Computed values

Ge2HfO8Si (C2, #5)
functional: DFT (PBEsol)
mean atomic volume: 16.7 A^3/atom

GaAlO3 (R-3), R-3 order with 25% unlike pairs
functional: PET-OMAD-S (machine-learned potential)
mean atomic volume: 9.1 A^3/atom

1T-PtSe2 (P-3m1), at 3 GPa
functional: PBE+D3(BJ)
mean atomic volume: 19.0 A^3/atom
measured: PtSe2 (P-3m1) at ambient pressure: volume 20.18 Å³/atom (diffraction)

ordered Zr0.5Ti0.5Si (Pmn21, #31), under biaxial strain of +2.4% in the (001) plane
functional: DFT (PBE)
mean atomic volume: 16.9 A^3/atom